Computed values

When CaHgTl [P-6m2] is calculated with DFT (PBEsol), the cell volume per atom is 25.8 A^3/atom.
When CsCuBr2 [I-4m2, No. 119] is calculated with r2SCAN+rVV10, the cell volume per atom is 29.7 A^3/atom.
We ran r2SCAN+rVV10 on Ba2CdSe3 [Pnma] and found that its cell volume per atom is 31.1 A^3/atom. Experimentally, it has a volume of 30.79 Å³/atom (diffraction).
When KBr3 [Pnnm, No. 58] is calculated with r2SCAN+rVV10, the cell volume per atom is 33.4 A^3/atom.